[DFT (PBEsol)] FrAgCuPo2 [I-4m2]: cell volume per atom = 31.9 Å3/atom
[r2SCAN meta-GGA] Pb₃SSe₂ [P-3m1]: cell volume per atom = 28.5 Å3/atom
[PET-OMat-S (machine-learned potential)] zirconium disilicide [Cmcm], under biaxial strain of -1% in the (001) plane: cell volume per atom = 16.6 Å3/atom; vs observed: unstrained ZrSi2 (Cmcm): volume = 16.71 Å³/atom (diffraction)
[TM] rock-salt tantalum carbide: cell volume per atom = 11.0 Å3/atom; vs observed: volume = 11.04 Å³/atom (diffraction)